When the (11-20) surface of Cd2PI (P3m1) (8.7 Å film) is calculated with DFT-PBEsol, the surface energy is 0.25 J/m².
We ran HSE06@PBE on C incorporated on the N sublattice (site 1 of 4) in alpha-trigermanium tetranitride (1 in every 16 substituted) and found that its theoretical gap between filled and empty levels is 2.138 eV, its net spin moment of the cell is 1 μB and its largest spin moment on one atom is 0.248 μB.
When the tungsten monophosphide(11-20) surface (P-6m2) (11.2-Å-thick slab) is calculated with PET-MAD-S 1.6 (machine-learned potential), the surface energy is 2.40 J/m².
When a neutral As vacancy (site 2 of 4) in In3Ga2PAs4 (Cm) (30-atom cell, from the pure elements) is calculated with MACE-MPA-0 (machine-learned potential), the formation energy is 2.62 eV.
We ran rSCAN on the P4Sr3(010) surface (Fdd2) (8.6-Å-thick slab) and found that its theoretical band gap is 1.23 eV.
When BFeNi (Ima2) is calculated with DFT (LDA) (remark: doubtful: it includes the strain energy of another functional's geometry), the formation energy is -0.31 eV per atom.
We ran SevenNet-0 (machine-learned potential) on CMoTi (P3m1) and found that its formation energy is -0.55 eV per atom.
When Mo incorporated on the Nb sublattice in columbium carbide (I4/mmm) (-0.8% biaxial strain in the (001) plane, 1/16 doping) is calculated with rev-vdW-DF2, the density of states within about 0.4 eV of the Fermi level is 0.361 states/eV per atom.
We ran DFT (LDA) on the 2H-carborundum(10-10) surface (H-terminated 8.0 Å slab) and found that its electron affinity is 2.30 eV.
When a (100) film of PdAg3 (about 10 Å thick) is calculated with DFT-PBE, the work function is 4.50 eV.
We ran DFT-HSE06 on a sheet of Bi6Te5SSe3 (remark: doubtful) and found that its ionization potential is 6.38 eV.
When In2SeTe (Cm) is calculated with PBE+D3(BJ) (remark: doubtful: the gap is so narrow that the bands may be crossed or inverted), the theoretical band gap is 0.03 eV.
When emplectite (BiCuS2) is calculated with DFT-r2SCAN, the volume is 22.0 Å³ per atom. Experiment gives BiCuS2 (Pnma) a volume of 21.81 Å³/atom (diffraction).
When Zn incorporated on the Cu sublattice (16-fold site) in AuBe5-type Cu5Lu (1 in every 20 substituted) is calculated with DFT-PBE, the density of states within about 0.4 eV of the Fermi level is 0.482 states/eV per atom.
We ran SCAN on CaCH2O3Cl (C2/m) and found that its theoretical widest gap near the Fermi level is 4.038 eV and its theoretical gap between filled and empty levels is 4.038 eV.
When In2N4ScY (C2/m) is calculated with PET-OMAD-S (machine-learned potential) (remark: without LO-TO splitting), the highest zone-center phonon frequency is 575 cm⁻¹.